First-principles data

With PBEsol+SOC, we obtain for BaMoPO6 (P312, no. 149) a largest local spin magnetic moment μ_spin of 0.778 μB and a magnitude of the largest atomic orbital magnetic moment of 0.004 μB. Calculations on Y2Pd3ZnSi4 (P-4m2, no. 115) (under biaxial strain of +2% in the (001) plane) with PET-OMAD-S (machine-learned potential) yield a strain-induced change in total energy of 3.572 meV/atom and a half-trace of the in-plane stress tensor (compression negative) of 1.715 GPa. Calculations on Zr3NiO (Cmcm, no. 63) (+1% [100] uniaxial strain, lateral dimensions fixed) with EV93 yield a calculated E_gap of 0.0 eV. With r2SCAN, we obtain for LaY2O4 (Cmcm, no. 63) ((001) biaxial strain, ε∥ = +1.5%, ε⊥ = 0) (remark: doubtful: the average over energy may be far from the value at the Fermi level itself, and can even change the other way) a N(E) within ~0.4 eV of EF of 0.242 states/eV per atom. With PBEsol+SOC, we obtain for USn (Pm-3m) a magnetic moment of 1.4 Bohr magnetons per atom. With PBEsol+SOC, we obtain for BaVNiP2 (I-4m2, no. 119) a N(E) within ~0.2 eV of EF of 0.451 states/eV per atom, a largest local spin magnetic moment μ_spin of 0.934 μB and a magnitude of the largest atomic orbital magnetic moment of 0.005 μB. With HSE06, we obtain for CaZn2O3 (Immm) (at 15 GPa) a lattice parameter along the a axis of 3.026 Å, a b lattice parameter of 4.106 Å, a c lattice constant of 10.17 Å, a ρ of 5.751 g/cm3, a mean nearest-neighbour (NN) spacing of 2.019 Å and a minimum first-shell coordination distance d_min of O of 1.900 Å. Calculations on C28H12F4N4O2S2 (P-1, no. 2) (at 1 GPa) with PET-OMat-S+D3(BJ) (machine-learned potential) yield a cell volume per atom of 11 Å3/atom. Experimentally, C28H12F4N4O2S2 (P-1) at ambient pressure has a volume of 11.58 Å³/atom (298 K, diffraction). Calculations on Ba2Cd2As2O (I4/mmm, no. 139) with HSE06 (remark: doubtful) yield a calculated E_gap of 0.2 eV. Calculations on tetragonal mercury monoxide with rev-vdW-DF2 (remark: doubtful) yield a mean nearest-neighbour (NN) spacing of 2.440 Å, a lattice parameter along the a axis of 3.451 Å, a c lattice constant of 4.919 Å and a mean distance d_avg of the 3 nearest atoms from the Hg site of 2.440 Å. Calculations on Pb6CdSnSe8 (P2/m) (-1.5% uniaxial strain along [100]) with HSE06 yield a longest Se–X distance (X = first-shell neighbor) of 3.160 Å and an average lateral strain of 0.484 %. With BLYP, we obtain for TaMo7 (P4/mmm, no. 123) (uniaxially strained by -0.8% along [110]) (remark: doubtful) a N(E) within ~0.2 eV of EF of 0.550 states/eV per atom.